{"compound": "V3As2O9", "space_group": "P4bm", "method": "r2SCAN+U+rVV10 shifted to the HSE06 gap", "refractive index at 589 nm (across c)": 2.08, "refractive index at 589 nm (along c)": 2.27}
{"compound": "CsHBrCl", "space_group": "Ima2", "method": "r2SCAN+rVV10 shifted to the HSE06 gap", "refractive index at 589 nm (along a)": 1.61, "refractive index at 589 nm (along b)": 1.71, "refractive index at 589 nm (along c)": 1.72}
{"compound": "Sr24Ta8O43", "space_group": "P1", "method": "r2SCAN shifted to the HSE06 gap", "refractive index at 589 nm (at 12° from a)": 2.03, "refractive index at 589 nm (at 45° from b)": 2.05, "refractive index at 589 nm (at 15° from c)": 2.09}
{"compound": "TiCl3", "space_group": "C2/m", "method": "r2SCAN+U+rVV10 shifted to the HSE06 gap", "refractive index at 589 nm (at 42° from c)": 1.91, "refractive index at 589 nm (along b)": 1.98, "refractive index at 589 nm (at 24° from a)": 2.10, "measured": "TiCl3 (P63/mcm): refractive index 1.85 (at 700 nm, optical interference during film growth)"}
{"compound": "CH3N5", "space_group": "P212121", "method": "r2SCAN+rVV10 shifted to the HSE06 gap", "refractive index at 589 nm (along a)": 1.56, "refractive index at 589 nm (along b)": 1.86, "refractive index at 589 nm (along c)": 1.85}
{"compound": "RaAg2SiS4", "space_group": "I222", "method": "r2SCAN shifted to the HSE06 gap", "refractive index at 589 nm (along a)": 2.47, "refractive index at 589 nm (along b)": 2.46, "refractive index at 589 nm (along c)": 2.36}
{"compound": "Cu5MnBr12", "space_group": "C2/m", "method": "r2SCAN+U+rVV10 shifted to the HSE06 gap", "refractive index at 589 nm (at 6° from a)": 2.28, "refractive index at 589 nm (nearly perpendicular to the ab plane)": 2.53, "refractive index at 589 nm (at 6° from b)": 3.70}
{"compound": "C4H8CdO6", "space_group": "P21/c", "method": "r2SCAN+rVV10 shifted to the HSE06 gap", "refractive index at 589 nm (at 57° from a)": 1.57, "refractive index at 589 nm (along b)": 1.64, "refractive index at 589 nm (at 21° from c)": 1.70}
{"compound": "Rb4Sm3BiS8", "space_group": "R-3m", "method": "r2SCAN+rVV10 shifted to the HSE06 gap", "refractive index at 589 nm (across c)": 2.46, "refractive index at 589 nm (along c)": 2.28}
{"compound": "Na3Ce2SmS6", "space_group": "C2/m", "method": "r2SCAN shifted to the HSE06 gap", "refractive index at 589 nm (perpendicular to the ab plane)": 2.05, "refractive index at 589 nm (along a)": 2.18, "refractive index at 589 nm (along b)": 2.18}
{"compound": "CaFe(SO4)2", "space_group": "C2/m", "method": "r2SCAN+U shifted to the HSE06 gap", "refractive index at 589 nm (at 4° from b)": 1.66, "refractive index at 589 nm (at 10° from a)": 1.66, "refractive index at 589 nm (nearly perpendicular to the ab plane)": 1.68}
{"compound": "InSn2SbSe5", "space_group": "Cmc21", "method": "r2SCAN+rVV10 shifted to the HSE06 gap", "refractive index at 589 nm (along a)": 5.84, "refractive index at 589 nm (along b)": 4.57, "refractive index at 589 nm (along c)": 5.16}